When Na2Cu2SeTe (P4mm) is calculated with revPBE, the calculated minimum direct band gap is 0.478 eV.
We ran hybrid DFT (HSE06) on Ba2PbHfO6 (P4/mmm) and found that its calculated minimum direct band gap is 2.714 eV.
We ran GLLB-SC on ordered Hf0.75Zr0.25O2 (#121) (+1.5% isotropic strain within the (100) plane) and found that its calculated minimum direct band gap is 7.561 eV.
We ran HSE06@PBE on ordered In0.5GaAl0.5O3 (#146) and found that its calculated minimum direct band gap is 4.052 eV.
When Li3AgO3 (#136) is calculated with hybrid DFT (HSE06), the calculated minimum direct band gap is 2.946 eV.
When ordered Sc0.25In0.5Ga0.25N (#156) (external pressure of 5 GPa) is calculated with DFT (PBEsol), the calculated minimum direct band gap is 0.930 eV.
We ran DFT (PBE) on Sr2InTaO6 (C2/m) (+3% biaxial strain in the (100) plane, other dimensions held) and found that its calculated minimum direct band gap is 3.350 eV. Measurements on unstrained Sr2InTaO6 (P21/c) find a band gap of 3.84 eV (powder, diffuse reflectance).
We ran HSEsol on ScGaAl2O6 (#146) (+4.5% (0001) biaxial strain, out-of-plane dimension fixed) and found that its calculated minimum direct band gap is 4.715 eV.